DFT results

sphalerite-type CdSe (110) surface, 11.0 Å thick film
functional: MS2
EA: 4.30 eV
lab value: CdSe (hexagonal, P63mc): electron affinity = 4.95 eV

orthorhombic SnSiO4 (#20), neutral V_O (site 2 of 2), supercell of 24 atoms
functional: PBE
calculated width of the largest electronic gap close to E_F: 2.994 eV
calculated ε(lowest unoccupied) − ε(highest occupied): 2.994 eV

rutile GeO2 (101) surface, 9.7 Å thick film
functional: PBEsol
EA: 5.68 eV

C49 TiSi2 (Cmcm), (100) surface, 5.3 Å film
functional: PBE
workfunction: 4.48 eV
lab value: TiSi2 (Fddd): work function = 3.95 eV

beta-GaSe
functional: PBE+D3(BJ)
a-axis lattice constant: 3.767 Å
c: 15.90 Å
density: 5.055 g/cm³
mean NN distance: 2.458 Å
average interlayer spacing: 7.950 Å
lab value: a = 3.742 Å (β (GaS type), β assignment uncertain), density = 5.03 g/cm³ (hexagonal)

hexagonal close-packed Pb (0001) surface, 14.6 Å thick film
functional: PET-MAD-S 1.6 (machine-learned potential)
surface energy per unit area: 0.33 J/m²
lab value: Pb (fcc, Fm-3m): mean surface energy = 0.61 J/m² (best value, extrapolated to 0 K)

monoclinic Hf2ZrTiN4 (#10), neutral V_Ti, supercell of 32 atoms
functional: r²SCAN
density of states N(E) averaged over approximately E_F ± 0.4 eV: 0.286 states/eV per atom

monoclinic Be4Zn6SeS3Te6 (#6)
functional: PBE
harmonic mean of the directional hole effective masses: 0.277 m₀
ΔH_mix relative to Be2Zn3Se2Te3 (Cm) and Be2Zn3S2Te3 (Cm): -3.866 meV/atom

MnFeCo (Fmm2), (100) surface, 4.1 Å film
functional: PBEsol
remark: doubtful
density of states N(E) averaged over approximately E_F ± 0.2 eV: 1.387 states/eV per atom
spin polarization P close to the Fermi level: -35.54 %
maximum spin magnetic moment on a single atom: 3.489 Bohr magnetons

hexagonal CoCu (11-20) surface (#187), 5.0 Å thick film
functional: MACE-MPA-0 (machine-learned potential)
surface energy per unit area: 1.83 J/m²

MgSiO3 (C2/m), (001) surface, 11.1 Å film
functional: PBE
mean NN distance: 1.703 Å
slab thickness d between the centres of the outermost atoms: 10.00 Å
minimum nearest-neighbour distance: 1.594 Å

bcc Fe (Im-3m), (110) surface, 11.8 Å film
functional: r²SCAN
density of states N(E) averaged over approximately E_F ± 0.2 eV: 0.813 states/eV per atom
spin polarization P close to the Fermi level: -65.94 %
maximum spin magnetic moment on a single atom: 2.816 Bohr magnetons

L12 ScIr3 (111) surface, 11.2 Å thick film
functional: PBE
density of states N(E) averaged over approximately E_F ± 0.2 eV: 1.032 states/eV per atom

cubic Mg3P2 (111) surface (#224), 13.8 Å thick film
functional: r²SCAN
mean NN distance: 2.543 Å
slab thickness d between the centres of the outermost atoms: 11.38 Å
minimum nearest-neighbour distance: 2.448 Å

zinc blende BP (110) surface (#216), 4.8 Å thick film
functional: SCAN
remark: doubtful: it includes the strain energy of another functional's geometry
surface energy per unit area: 2.19 J/m²

orthorhombic WMo (010) surface (#65), 8.9 Å thick film
functional: EAM (force field)
surface energy per unit area: 2.36 J/m²

2H-SnS2 (#164), Sb_Sn, 1 out of 9
functional: r²SCAN
calculated ε(lowest unoccupied) − ε(highest occupied): 0.000 eV

tetragonal SrSnO3 (#140)
functional: SevenNet-0+D3(BJ) (machine-learned potential)
atomic volume: 13.5 Å^3/atom
lab value: SrSnO3 (Pnma): volume = 13.13 Å³/atom (diffraction)

orthorhombic YScAl2N4 (#65)
functional: PBE
average electron effective mass: 0.26 m₀

rhombohedral WS2, 2D form, thickness 1 layer
functional: LDA
VBM depth below vacuum: 5.94 eV
lab value: WS2 (R3m): ionisation energy = 5.74 eV (film, 1 layer)

cubic Ru (#225)
functional: PBEsol
density of states N(E) averaged over approximately E_F ± 0.2 eV: 1.090 states/eV per atom
avg. Fermi velocity v_F: 6.763 10⁵ m/s

trigonal WMo3Se4Te4 (#156), S_Te (site 1 of 4), 1 out of 16
functional: rev-vdW-DF2
ΔE_sub: -1.20 eV

zinc blende SnC (110) surface, film thickness: 8.9 Å, termination: H
functional: PET-MAD-S 1.6 (machine-learned potential)
surface energy referenced to the bulk and molecular H2: -0.088 J/m²

orthorhombic BaCaNb2O6 (#38), neutral V_O (6-fold site), vs. pure elements, 30 atoms/cell
functional: PBE
formation energy: 6.16 eV

tetragonal NbWC2 (#123)
functional: PBEsol
atomic volume: 10.6 Å^3/atom

monoclinic ScSbSeTe2 (#8)
functional: PBE+D3(BJ)
a-axis lattice constant: 13.84 Å
cell parameter along the b axis: 3.900 Å
c: 9.872 Å
density: 6.253 g/cm³
mean NN distance: 2.876 Å
∠(a, c) of the conventional cell: 93.14 degrees

hexagonal SiC (10-10) surface (#194), 7.5 Å thick film
functional: PBE+D3(BJ)
calculated E_gap: 0.00 eV
lab value: bulk SiC (6-layer polytype, P63mc): band gap = 3.02 eV (an indirect gap, less the exciton's binding energy, at 4.2 K, by photoluminescence)

FeSb2 (Pnnm), (010) surface, 6.4 Å film
functional: PBEsol
remark: doubtful
workfunction: 4.67 eV

cubic Fe4Co3Pd (#229), neutral V_Fe, supercell of 32 atoms
functional: r²SCAN
density of states N(E) averaged over approximately E_F ± 0.4 eV: 0.519 states/eV per atom
spin polarization P close to the Fermi level: -48.84 %
total magnetic moment per cell: 67.66 Bohr magnetons
maximum spin magnetic moment on a single atom: 3.108 Bohr magnetons

α-Si3N4 (P31c), S substituting for N (site 4 of 4), 1 in 16
functional: PBE
a-axis lattice constant: 7.891 Å
c: 5.704 Å
⟨d_NN⟩ (dopant site, 3-fold coordination): 2.181 Å
relative variation of the volume per atom: 2.893 %

trigonal Mo2Ta2CN3 (#156), neutral Mo_Ta (next to 6 N), vs. pure elements, 32 atoms/cell
functional: PET-MAD-S 1.6 (machine-learned potential)
formation energy: 1.18 eV

Sc2In2AlN5 (Imm2), (010) surface, 9.2 Å film
functional: LDA
VBM depth below vacuum: 4.55 eV